Calculated properties

[GGA-PBEsol] rhombohedral Li2NbBiO6 (space group No. 148), under uniaxial strain of +3% in the [0001] direction: lattice constant a = 5.163 Å, lattice constant c = 14.74 Å, density = 6.027 g/cm³, mean distance to the nearest neighbour = 1.981 Å, shortest distance from Li to its first shell of neighbours = 1.963 Å, longest distance from Li to its first shell of neighbours = 1.963 Å
[r²SCAN] monoclinic Ti2TaCo3 (space group No. 8), under uniaxial strain of -1.6% in the [001] direction: lattice constant a = 11.32 Å, lattice constant b = 3.715 Å, lattice constant c = 7.610 Å, density = 9.414 g/cm³, mean distance to the nearest neighbour = 2.450 Å, shortest distance from Co to its first shell of neighbours = 2.371 Å
[GGA-PBE] triclinic Ga3Al3AsP5 (space group No. 1), external pressure of 0.5 GPa: lattice constant a = 5.533 Å, lattice constant b = 6.772 Å, lattice constant c = 7.823 Å, density = 3.400 g/cm³, mean distance to the nearest neighbour = 2.384 Å, shortest distance from Al to its first shell of neighbours = 2.375 Å
[GGA-PBEsol] cubic perovskite BaMoO3 (space group Pm-3m): lattice constant a = 4.013 Å, density = 7.225 g/cm³, mean distance to the nearest neighbour = 2.173 Å [lab value: a = 4.04 Å (perovskite type), density = 7.079 g/cm³ (perovskite type, X-ray cell volume)]
[r²SCAN] dyscrasite (Ag3Sb) (space group No. 25), under biaxial strain of +0.5% in the (001) plane: lattice constant a = 3.252 Å, lattice constant b = 4.730 Å, lattice constant c = 5.143 Å, density = 9.348 g/cm³, mean distance to the nearest neighbour = 2.922 Å, shortest distance from Sb to its first shell of neighbours = 2.957 Å [lab value: Ag3Sb (Pmm2): a = 3.008, b = 4.828, c = 5.214 Å (diffraction, on the paper's own axes); unstrained Ag3Sb (dyscrasite, Pmm2): density = 9.74 g/cm³]
[rev-vdW-DF2] PbSiCSn (space group P3m1), at 4 GPa: lattice constant a = 3.237 Å, lattice constant c = 25.47 Å, density = 7.888 g/cm³, mean distance to the nearest neighbour = 2.406 Å, shortest distance from C to its first shell of neighbours = 1.928 Å, longest distance from C to its first shell of neighbours = 2.187 Å
[GGA-PBE] rhombohedral ordered Ga1.5Al0.5O3 (space group No. 146), under biaxial strain of -1.5% in the (0001) plane: lattice constant a = 4.926 Å, lattice constant c = 13.64 Å, density = 5.772 g/cm³, mean distance to the nearest neighbour = 1.911 Å, shortest distance from O to its first shell of neighbours = 1.881 Å, longest distance from O to its first shell of neighbours = 2.115 Å
[GGA-PBEsol] tetragonal Rh2Ni3Al10 (space group No. 123), under biaxial strain of +4.5% in the (001) plane: lattice constant a = 4.357 Å, lattice constant c = 13.21 Å, density = 4.316 g/cm³, mean distance to the nearest neighbour = 2.533 Å, shortest distance from Ni to its first shell of neighbours = 2.509 Å, longest distance from Ni to its first shell of neighbours = 2.662 Å
[PBE+D3(BJ)] orthorhombic AlB3N4 (space group No. 25), external pressure of 2 GPa: lattice constant a = 2.634 Å, lattice constant b = 6.104 Å, lattice constant c = 4.700 Å, density = 2.537 g/cm³, mean distance to the nearest neighbour = 1.497 Å, shortest distance from Al to its first shell of neighbours = 1.659 Å
[GGA-PBEsol] orthorhombic Si2N2O (space group No. 36): lattice constant a = 8.921 Å, lattice constant b = 5.518 Å, lattice constant c = 4.865 Å, density = 2.779 g/cm³, mean distance to the nearest neighbour = 1.669 Å [lab value: a = 8.872, b = 5.492, c = 4.849 Å (diffraction, on the paper's own axes), density = 2.8 g/cm³ (theoretical (fully dense) density)]
[PBE+U] orthorhombic CsRbCr2F8 (space group No. 59): lattice constant a = 7.720 Å, lattice constant b = 7.737 Å, lattice constant c = 6.612 Å
[GGA-PBEsol] ScInAl2O6 (space group R3): lattice constant a = 5.110 Å, lattice constant c = 13.25 Å, density = 5.148 g/cm³, mean distance to the nearest neighbour = 1.925 Å, shortest distance from O to its first shell of neighbours = 1.882 Å, longest distance from O to its first shell of neighbours = 2.285 Å
[GGA-PBE] monoclinic LaZrFe4Si4 (space group No. 12): lattice constant a = 10.26 Å, lattice constant b = 3.962 Å, lattice constant c = 7.942 Å, density = 6.297 g/cm³, mean distance to the nearest neighbour = 2.397 Å, β of the conventional cell = 112.4 °
[GGA-PBEsol] VPtTe4 (space group P2/m), -2.4% biaxial strain in the (001) plane: lattice constant a = 5.564 Å, lattice constant b = 3.736 Å, lattice constant c = 7.023 Å, density = 8.610 g/cm³, mean distance to the nearest neighbour = 2.678 Å, shortest distance from V to its first shell of neighbours = 2.686 Å
[GGA-PBEsol] trigonal Fe2PdNi (space group No. 156): lattice constant a = 2.584 Å, lattice constant c = 8.389 Å, density = 9.478 g/cm³, mean distance to the nearest neighbour = 2.512 Å
[GGA-PBEsol] NaAlGe (space group P4/nmm): lattice constant a = 4.151 Å, lattice constant c = 7.370 Å, density = 3.206 g/cm³, mean distance to the nearest neighbour = 2.783 Å [lab value: a = 4.163, c = 7.415 Å (anti-PbFCl type, single crystal, single-crystal XRD)]
[GGA-PBE] antifluorite Cu2Te: lattice constant a = 6.177 Å, density = 7.178 g/cm³, mean distance to the nearest neighbour = 2.675 Å, shortest distance from Cu to another atom = 2.675 Å [lab value: a = 6.11 Å (anti-CaF2 type); Cu2Te (hexagonal, P6/mmm): density = 7.27 g/cm³]
[GGA-PBE] Ni3Pd (space group Cmmm), at 16 GPa: lattice constant a = 2.615 Å, lattice constant b = 4.233 Å, lattice constant c = 8.277 Å, density = 10.24 g/cm³, mean distance to the nearest neighbour = 2.387 Å, shortest distance from Ni to its first shell of neighbours = 2.353 Å
[r²SCAN] orthorhombic Ca3GeS (space group No. 74), under uniaxial strain of -3% in the [010] direction: lattice constant a = 7.302 Å, lattice constant b = 10.42 Å, lattice constant c = 7.341 Å, density = 2.675 g/cm³, mean distance to the nearest neighbour = 2.756 Å, shortest distance from Ca to its first shell of neighbours = 2.701 Å
[GGA-PBEsol] rhombohedral RuCoSi4 (space group No. 166), external pressure of 7.5 GPa: lattice constant a = 3.689 Å, lattice constant c = 20.03 Å, density = 5.745 g/cm³, mean distance to the nearest neighbour = 2.275 Å, shortest distance from Co to its first shell of neighbours = 2.225 Å, longest distance from Co to its first shell of neighbours = 2.285 Å
[GGA-PBE] Mg6Fe16P7 (space group Fm-3m): lattice constant a = 11.18 Å
[GGA-PBE] La2Co3 (space group Cmce), +2% uniaxial strain along [100]: lattice constant a = 4.864 Å, lattice constant b = 10.38 Å, lattice constant c = 7.609 Å, density = 7.860 g/cm³, mean distance to the nearest neighbour = 2.626 Å, shortest distance from Co to its first shell of neighbours = 2.432 Å [lab value: La2Co3 (Cmce): a = 4.853, b = 10.35, c = 7.801 Å (on the paper's own axes)]
[PBE+D3(BJ)] TaWS4 (space group P-6m2), +3% biaxial strain in the (0001) plane: lattice constant a = 3.325 Å, lattice constant c = 11.95 Å, density = 7.155 g/cm³, mean distance to the nearest neighbour = 2.459 Å, shortest distance from Ta to its first shell of neighbours = 2.472 Å, longest distance from Ta to its first shell of neighbours = 2.472 Å
[GGA-PBEsol] GeSiN2O (space group Cm): lattice constant a = 5.637 Å, lattice constant b = 9.112 Å, lattice constant c = 4.993 Å, density = 3.748 g/cm³, mean distance to the nearest neighbour = 1.712 Å, β of the conventional cell = 90.50 °
[GGA-PBE] orthorhombic ZrNb2TiSi4 (space group No. 25), external pressure of 5 GPa: lattice constant a = 3.627 Å, lattice constant b = 7.574 Å, lattice constant c = 4.546 Å, density = 5.813 g/cm³, mean distance to the nearest neighbour = 2.614 Å, shortest distance from Si to its first shell of neighbours = 2.592 Å
[GGA-PBEsol] K2Te3 (space group Pnma), +0.75% biaxial strain in the (001) plane: lattice constant a = 16.17 Å, lattice constant b = 10.22 Å, lattice constant c = 4.404 Å, density = 4.207 g/cm³, mean distance to the nearest neighbour = 3.109 Å, shortest distance from K to its first shell of neighbours = 3.489 Å [lab value: K2Te3 (Pnma): a = 15.938, b = 10.097, c = 4.686 Å (diffraction, on the paper's own axes)]
[r²SCAN] tetragonal TiV4Si3 (space group No. 140), under biaxial strain of -1.2% in the (001) plane: lattice constant a = 9.394 Å, lattice constant c = 4.726 Å, density = 5.350 g/cm³, mean distance to the nearest neighbour = 2.440 Å, shortest distance from Si to its first shell of neighbours = 2.363 Å, longest distance from Si to its first shell of neighbours = 2.732 Å
[r²SCAN] tetragonal Pb3S2Se (space group No. 139), under uniaxial strain of +1% in the [001] direction: lattice constant a = 4.272 Å, lattice constant c = 18.30 Å, density = 7.603 g/cm³, mean distance to the nearest neighbour = 2.993 Å, shortest distance from Se to its first shell of neighbours = 3.021 Å, longest distance from Se to its first shell of neighbours = 3.112 Å
[GGA-PBEsol] rhombohedral InAlAsSb (space group No. 160): lattice constant a = 4.327 Å, lattice constant c = 21.07 Å, density = 4.934 g/cm³, mean distance to the nearest neighbour = 2.552 Å
[r²SCAN] fcc Co, in the ferromagnetic phase: lattice constant a = 3.511 Å, density = 9.042 g/cm³, mean distance to the nearest neighbour = 2.483 Å [lab value: Co (β, Fm-3m): density = 8.7 g/cm³ (293 K); Co (β, fcc, Fm-3m): a = 3.552 Å (298 K)]
[GGA-PBE] hexagonal Mn2BiCl (space group No. 187): lattice constant a = 4.120 Å, lattice constant c = 6.454 Å, density = 6.201 g/cm³, mean distance to the nearest neighbour = 2.841 Å
[r²SCAN] Ga2Al2N3Sb (space group Pm), -0.75% biaxial strain in the (001) plane: lattice constant a = 4.493 Å, lattice constant b = 3.167 Å, lattice constant c = 8.274 Å, density = 5.040 g/cm³, mean distance to the nearest neighbour = 1.997 Å, shortest distance from N to its first shell of neighbours = 1.812 Å